First-principles data

## MgHf4InN2 in P-6m2, (11-20) surface, 6.4 Å film
DFT (r2SCAN) results
work function Φ: 3.31 eV

## stannite CuZn₂InS₄, Cd_Zn, 25% Cd
DFT (r2SCAN) results
theoretical largest spacing between adjacent energy levels near the Fermi level: 1.040 eV
theoretical electronic gap between occupied and empty levels: 1.040 eV

## Co₂AlSi₂ in P-3m1
optB88-vdW results
electronic density of states near the Fermi level (within about 0.4 eV): 0.326 states/eV per atom

## Nb₃MoRu₂ in P4/mmm
rMS-RPBEl results
electronic density of states near the Fermi level (within about 0.4 eV): 0.841 states/eV per atom

## Ti6CoSe2 in P31m
DFT (r2SCAN) results
electronic density of states near the Fermi level (within about 0.4 eV): 0.711 states/eV per atom

## Co₂AlGa₃ in Pn-3m
BEEF-vdW results
formation energy per atom: -0.16 eV/atom

## Nb2GaC MAX phase in P63/mmc, Ge substituting for Ga, 1 in 8
HSE12 results
electronic density of states near the Fermi level (within about 0.4 eV): 0.290 states/eV per atom

## CuPSe in Pnma
WC results
electronic density of states near the Fermi level (within about 0.4 eV): 0.209 states/eV per atom

## Mn₂Zn₅ (110) surface in C2/c, 8.6 Å film
hybrid DFT (HSE06) results
remark: not the ground state
theoretical bandgap: 0.00 eV

## Ba₃Ti₂MoO₉ in P-3m1, neutral V_Ti, 30-atom cell, from the pure elements
hybrid DFT (HSE06) results
remark: doubtful: it includes the strain energy of another functional's geometry
defect formation energy: 4.93 eV

## ScPdNiGa in F-43m
DFT (r2SCAN) results
lattice parameter along the a axis: 6.179 Å
D_calc: 7.878 g cm⁻³
average nearest-neighbor distance ⟨dNN⟩: 2.676 Å
shortest nearest-neighbor distance: 2.676 Å

## Hf6FeNi in I4/mmm, (100) surface, 4.5 Å film
DFT (r2SCAN) results
electronic density of states near the Fermi level (within about 0.2 eV): 1.081 states/eV per atom

## MoW₂Al₃O₁₂ in C2/m
DFT (r2SCAN) results
average volume per atom: 10.0 Å³ per atom

## CsClF in I4/mmm, (110) surface, 12.0 Å film
r²SCAN+SOC results
ionization potential: 6.31 eV

## Co2In3 in P-3m1, Fe substituting for Co, 1 in 12
hybrid DFT (HSE06) results
remark: doubtful: the cells may differ in a second way, such as a distortion that only some of them made, so their differences needn't come from the stated change
electronic density of states near the Fermi level (within about 0.4 eV): 0.266 states/eV per atom
near-EF spin polarization: -30.56 %
net spin magnetisation per cell: 17.76 μB
maximum site-projected spin moment: 2.918 μB

## Rh4InSn6 in I-42m
DFT (PBEsol) results
formation energy per atom: -0.42 eV/atom

## beta-MnO₂
MS-PBEl results
electronic density of states near the Fermi level (within about 0.4 eV): 0.045 states/eV per atom
maximum site-projected spin moment: 2.611 μB
measured: ordered moment 2.34 μB (for Mn)

## Mg₂PtSn in P4/mmm
vdW-DF2 results
single-crystal elastic constant C33: 51.94 GPa
single-crystal elastic constant C44: 0.86 GPa
polycrystalline Poisson's ratio ν (Hill average): 0.449
polycrystalline longitudinal sound velocity: 2.784 km s⁻¹
transverse elastic wave velocity in the polycrystal: 0.847 km s⁻¹
Debye temperature from elastic constants: 103.1 K

## CsRbBi₂S₄ (100) surface in C2, 7.8 Å film
DFT-LDA results
theoretical minimum vertical band gap: 1.803 eV

## BaPtNiAl₅ (010) surface in Imm2, 14.4 Å film
hybrid DFT (HSE06) results
work function Φ: 3.37 eV

## Sr2NiPoO6 in C2/m, N substituting for O (5-fold site), 1 in 18
DFT (r2SCAN) results
net spin magnetisation per cell: 1 μB
maximum site-projected spin moment: 0.544 μB

## LaAgF₄ (101) surface in P4/mmm, 6.6 Å film
r²SCAN+D3(BJ) results
theoretical minimum vertical band gap: 3.421 eV

## Ni₄S (001) surface in P-42₁c, 10.0 Å film
DFT (r2SCAN) results
average nearest-neighbor distance ⟨dNN⟩: 2.152 Å
z_max − z_min of the slab's atomic positions: 8.776 Å
shortest nearest-neighbor distance: 2.115 Å

## Sr₂Zn₃InAl₄ in P-4m2, neutral V_Zn (4-fold site), 30-atom cell, from the pure elements
r²SCAN+D3(BJ) results
defect formation energy: 1.27 eV